HSE06 hybrid DFT run on Ba3Nb4O12 [Im-3m], Vac_O (q = 0) center, 38-atom cell (remark: doubtful) finished: density of states within about 0.4 eV of the Fermi level = 0.213 states/eV per atom
HSE06 hybrid DFT run on Ga4Al4P7As [R3m], Vac_Ga (q = 0) center (site 1 of 4), 48-atom cell finished: computed widest gap near the Fermi level = 0.842 eV, computed gap between filled and empty levels = 0.000 eV
SCAN+rVV10 run on In5PAs3Sb [C2], S_As center (site 2 of 3), 1 in 9 (remark: doubtful: it includes the strain energy of another functional's geometry) finished: substitution energy = -0.02 eV
r2SCAN meta-GGA run on CsCl-type KF finished: computed smallest direct gap = 7.762 eV [measured: KF (Fm-3m): band gap 10.8 eV]
r2SCAN meta-GGA run on MnPtNi2N [P4/mmm], V substituting for Mn, 1 in 8 finished: substitution energy = -0.57 eV
rVV10 run on In6TeS3Se2 [P3m1], As_S center (site 2 of 3), 1 in 9 finished: substitution energy = 1.48 eV
r2SCAN meta-GGA run on Co4Pd3Pt3Ni2 [P1] finished: magnetic moment = 0.97 μB/atom
DFT (PBEsol) run on BaAg5Zn2 [Immm], (010)-oriented surface, 3.8 Å film (remark: doubtful) finished: density of states within about 0.2 eV of the Fermi level = 0.582 states/eV per atom
r²SCAN+D3(BJ) run on MgB2F8 [C2/m], sheet, 2 layers (remark: doubtful) finished: cleavage energy = 0.30 J/m2
PET-OMat-S (machine-learned potential) run on Sc6Mn3Al2GaC3 [C2/m] finished: shear modulus (Hill average) = 82.94 GPa, Young's modulus (Hill average) = 204.7 GPa, highest zone-centre vibration of the computed cell = 776.0 cm⁻¹, energy of mixing from Sc2MnGaC and Sc2MnAlC in the P4/mmm structure = -0.724 meV/atom, Poisson's ratio (Hill average) = 0.234, longitudinal speed of sound in a polycrystal = 7.461 km/s
DFT (PBEsol) run on Sc2Zn2O5 [P-3m1], Vac_O (q = 0) center (next to 3 Sc and 3 Zn), 36-atom cell, from the pure elements finished: formation energy = 4.96 eV
PET-OMat-S (machine-learned potential) run on Ag6ZnSn2 [Immm], (110) surface, 8.5 Å film finished: surface energy = 0.36 J/m2